Computed values

| formula | symmetry | system | theory | remark | result | experiment |
|---|---|---|---|---|---|---|
| YScSb₂ | P4/mmm, no. 123 | - | PET-OMAD-S (machine-learned potential) | - | atomic volume 26.7 Å³ per atom | - |
| NaTl-type LiAl | - | (001) biaxial strain, ε_∥ = +2%, ε_⊥ = 0 | PET-OMat-S (machine-learned potential) | - | E_strain 4.124 meV atom⁻¹; mean in-plane stress (negative in compression) 1.993 GPa | - |
| VTaCO | P-6m2 | on the lattice of VTaCN | GGA-PBEsol | - | mean nearest-neighbour distance 2.033 Å; average of the 5 shortest interatomic distances from the O site 2.068 Å | - |
| ZnGeN₂ | R3̄m, no. 166 | - | GGA-PBEsol | doubtful | average ε_∞ 8.642; directionally averaged lattice thermal conductivity κ_L at 300 K 5.946 W/m-K; 300 K lattice thermal conductivity (LTC) transverse to the c axis 7.041 W/m-K; c-axis phonon thermal conductivity κ_ph at T = 300 K 3.755 W/m-K; direction-averaged lattice contribution to the thermal conductivity at 300 K with every element isotopically pure 6.035 W/m-K; orientationally averaged refractive index in the long-wavelength limit 2.940 | ZnGeN2 (alloy, P63mc): refractive index 2.35 (film, at 632.8 nm, rutile prism coupling) |
| IrHg₂ | P4/mmm, no. 123 | - | GGA-PBEsol | - | incompressibility 130 GPa | - |
| bcc Na | - | pressurized to 6 GPa | PET-OMAD-S (machine-learned potential) | - | Voigt–Reuss–Hill shear modulus 5.67 GPa; Young's modulus (Voigt–Reuss–Hill average) 15.83 GPa; elastic stiffness constant C11 28.07 GPa; elastic stiffness constant C12 23.61 GPa; elastic stiffness constant C44 10.40 GPa; Poisson's ratio (Voigt–Reuss–Hill average) 0.395 | Na (Im-3m) at ambient pressure: shear modulus 2.53 GPa, C12 6.3 GPa (single crystal, 298 K); Na (bcc, Im-3m) at ambient pressure: Young's modulus 6.8 GPa, C11 7.4 GPa (298 K), Poisson's ratio 0.315 (90 K); Na (cubic, Im-3m) at ambient pressure: C44 4.2 GPa (single crystal, 298 K, adiabatic) |
| hcp Mg | P6₃/mmc, no. 194 | - | MEAM (force field) | - | atomic volume 23.2 Å³ per atom | volume 23.79 Å³/atom (diffraction) |
| NaLiH₂ | P4/mmm, no. 123 | - | GGA-PBE | - | formation energy referenced to the Fm3̄m phases of LiH and NaH 67.19 meV atom⁻¹ | - |
| rock-salt ScN | - | - | GGA-PBEsol | - | DOS near E_F (about ±0.2 eV) 0.031 states/eV per atom; Voigt–Reuss–Hill shear modulus 166.3 GPa; Young's modulus (Voigt–Reuss–Hill average) 396.3 GPa; elastic stiffness constant C11 429.3 GPa; elastic stiffness constant C12 106.4 GPa; elastic stiffness constant C44 169.7 GPa | - |
| Cu₂MoRu | P4/mmm, no. 123 | - | r²SCAN | - | Debye temperature Θ_D from the average sound velocity 378.9 K | - |
| CdSe | P6₃/mmc, no. 194 | - | MS2 | doubtful: it includes the strain energy of another functional's geometry | formation energy per atom -0.46 eV atom⁻¹ | CdSe (α, P63mc): formation enthalpy -146.2 kJ/mol, or -0.7576 eV/atom (298.15 K, vapour pressure) |
| SiGe₃O₈ | Immm, no. 71 | - | GGA-PBE | - | calculated electronic band gap 2.30 eV | - |
| Mo | Im-3m | - | PET-OMAD-S (machine-learned potential) | - | Poisson's ratio (Voigt–Reuss–Hill average) 0.341; v_L (polycrystal) 6.060 km/s; transverse acoustic velocity v_T in polycrystalline form 2.981 km/s; Debye temperature Θ_D from the average sound velocity 401.1 K | Poisson's ratio 0.31 (bcc, 298 K), longitudinal speed of sound 6475 m/s (293 K), transverse speed of sound 3350 m/s (298 K), Debye temperature 375 K (calorimetric, fit at T near theta/2) |
| Ba2N | R-3m | - | MACE-MPA-0 (machine-learned potential) | - | atomic volume 35.9 Å³ per atom | volume 35.03 Å³/atom (293 K, diffraction) |
| YAgO2 | P63/mmc | - | GGA-PBEsol | - | elastic stiffness constant C33 268.4 GPa; elastic stiffness constant C44 9.98 GPa; Poisson's ratio (Voigt–Reuss–Hill average) 0.379 | - |
| CsAu | Pm3̄m, no. 221 | - | DFT-LDA | - | incompressibility 21 GPa | - |
| Pb₂MoWO₈ | I4̄, no. 82 | - | HSE06@PBE | - | calculated electronic band gap 4.01 eV | - |
| Al | Fm3̄m, no. 225 | pressurized to 3 GPa | GGA-PBEsol | - | a-axis length 3.969 Å; ρ_calc 2.865 g/cc; mean nearest-neighbour distance 2.807 Å; minimum first-shell coordination distance d_min of Al 2.807 Å; distance from Al to its farthest first-shell neighbor 2.807 Å; relative volume change -3.316 % | Al (fcc, Fm-3m) at ambient pressure: a = 4.049 Å (293 K, 99.996% purity), density 2.7 g/cm³ |
| L12 ScAl3 | Pm-3m | - | GGA-PBEsol | - | atomic volume 16.9 Å³ per atom | - |
| CoTi₃ | P4/mmm, no. 123 | - | GGA-PBEsol | without LO-TO splitting | highest optical phonon frequency at Γ 272 1/cm | - |
| Ca₂PI | R3̄m, no. 166 | biaxial ε_∥ = -2.4%, (112̄0) plane | GGA-PBEsol | - | direction-averaged hole mass m_h (harmonic mean) 0.617 m_0; E_strain 8.436 meV atom⁻¹; mean in-plane stress (negative in compression) -1.984 GPa | - |
| wurtzite ZnS | P6₃mc, no. 186 | pressurized to 5 GPa | GW (G0W0 from PBE) | - | calculated smallest valence-to-conduction band gap at the same k-point 3.712 eV | ZnS (2H, P63mc) at ambient pressure: band gap 3.91 eV (2 K, gap at Gamma) |
| NaBiS₂ | R3̄m, no. 166 | - | DFT-LDA | - | calculated smallest valence-to-conduction band gap at the same k-point 1.488 eV | NaBiS2 (alloy, Fm-3m): band gap 1.4 eV (nanostructure, optical absorption) |
| 3C-SiC | F4̄3m, no. 216 | uniaxial strain ∥ [111]: +3% | GW (G0W0 from PBE) | - | calculated smallest valence-to-conduction band gap at the same k-point 5.362 eV | unstrained SiC (3C, F-43m): smallest direct gap 5.8 eV (X5v-X1c critical point transition, assigned with band calculation, reflectivity) |
| IrRhCu₂ | P3m1, no. 156 | - | GGA-PBEsol | without LO-TO splitting | highest optical phonon frequency at Γ 257 1/cm | - |
| YGaN₂ | P4̄m2, no. 115 | - | GGA-PBEsol | - | direction-averaged hole mass m_h (harmonic mean) 1.358 m_0; Voigt–Reuss–Hill shear modulus 32.62 GPa; Young's modulus (Voigt–Reuss–Hill average) 90.67 GPa; elastic stiffness constant C11 224.7 GPa; elastic stiffness constant C12 67.50 GPa | - |
| BaAlGeH | P3m1, no. 156 | pressurized to 8 GPa | GGA-PBEsol | - | Voigt–Reuss–Hill shear modulus 53.21 GPa; Young's modulus (Voigt–Reuss–Hill average) 130.9 GPa; elastic stiffness constant C11 188.6 GPa; elastic stiffness constant C12 53.91 GPa; elastic stiffness constant C13 56.36 GPa | - |
| LiBaAs | P-6m2 | at 0.5 GPa | GW (G0W0 from PBE) | - | calculated electronic band gap 1.13 eV | - |
| B1 SrO | - | biaxial ε_∥ = +1%, (111) plane | PBEsol+D3 | - | calculated smallest valence-to-conduction band gap at the same k-point 3.230 eV | SrO (Fm-3m): smallest direct gap 5.79 eV (at X, at an unstated temperature, by optical measurements, on a single crystal) |
| zinc-blende BP | F-43m | +2.4% uniaxial strain along [111] | GW (G0W0 from PBEsol) | - | calculated electronic band gap 1.82 eV | unstrained BP (F-43m): band gap 2.0 eV (298 K) |
| half-Heusler TiCoSb | F-43m | at 4 GPa | r²SCAN | - | atomic volume 16.3 Å³ per atom | - |
| GaBNAs | P6̄m2, no. 187 | biaxial ε_∥ = -1%, (0001) plane | DFT-LDA | - | E_strain 5.657 meV atom⁻¹; mean in-plane stress (negative in compression) -5.937 GPa | - |